{"formula": "NdB6 (neodymium boride)", "sg": "Pm-3m, no. 221", "case": "pressure: 2.5 GPa", "xc": "PBEsol", "D(E) averaged from about 0.2 eV below to about 0.2 eV above E_F [states/eV per atom]": 1.980, "spin polarization around the Fermi energy [%]": 96.12, "maximum spin magnetic moment on a single atom [μB]": 3.107, "experimental value": "NdB6 (Pm-3m) at ambient pressure: ordered moment 1.74 μB (for Nd, roughly)"}
{"formula": "Ag3Pd3AuSb (silver palladium gold antimonide)", "sg": "Pmmm, no. 47", "xc": "PBE", "D(E) averaged from about 0.2 eV below to about 0.2 eV above E_F [states/eV per atom]": 0.346}
{"formula": "Li2NiHfS4 (lithium nickel hafnium sulfide)", "sg": "P2/m, no. 10", "case": "constrained to the Li2NiTiS4 lattice", "xc": "PBE", "D(E) averaged from about 0.2 eV below to about 0.2 eV above E_F [states/eV per atom]": 0.376}
{"formula": "ordered PtGe0.25Si0.75", "sg": "Pm, no. 6", "case": "biaxial ε_∥ = -3.6%, (100) plane", "xc": "r²SCAN", "D(E) averaged from about 0.2 eV below to about 0.2 eV above E_F [states/eV per atom]": 0.265, "elastic strain energy [meV atom⁻¹]": 36.61, "mean in-plane stress (negative in compression) [GPa]": -10.16}
{"formula": "hcp Ag", "sg": "P63/mmc", "case": "-2.4% biaxial strain in the (0001) plane", "xc": "r²SCAN", "D(E) averaged from about 0.2 eV below to about 0.2 eV above E_F [states/eV per atom]": 0.265, "average Fermi velocity [10⁵ m/s]": 14.39, "mean in-plane stress (negative in compression) [GPa]": -5.195}
{"formula": "TaNbMo", "sg": "P3m1", "case": "on the lattice of TaWMo", "xc": "PBE", "D(E) averaged from about 0.2 eV below to about 0.2 eV above E_F [states/eV per atom]": 0.914, "average Fermi velocity [10⁵ m/s]": 4.845}
{"formula": "half-Heusler MnNiSb", "sg": "F-43m, no. 216", "xc": "PBEsol", "D(E) averaged from about 0.2 eV below to about 0.2 eV above E_F [states/eV per atom]": 0.246, "average Fermi velocity [10⁵ m/s]": 8.010, "spin polarization around the Fermi energy [%]": 92.93, "maximum spin magnetic moment on a single atom [μB]": 3.522, "experimental value": "ordered moment 3.85 μB (half-Heusler, for Mn, spin moment only, XMCD sum rules)"}
{"formula": "Sn2CGe", "sg": "Pmm2, no. 25", "xc": "r2SCAN+rVV10", "remark": "doubtful: it relaxed to a cell whose proportions differ from the given one's by over 8%", "D(E) averaged from about 0.2 eV below to about 0.2 eV above E_F [states/eV per atom]": 0.265, "average Fermi velocity [10⁵ m/s]": 8.150}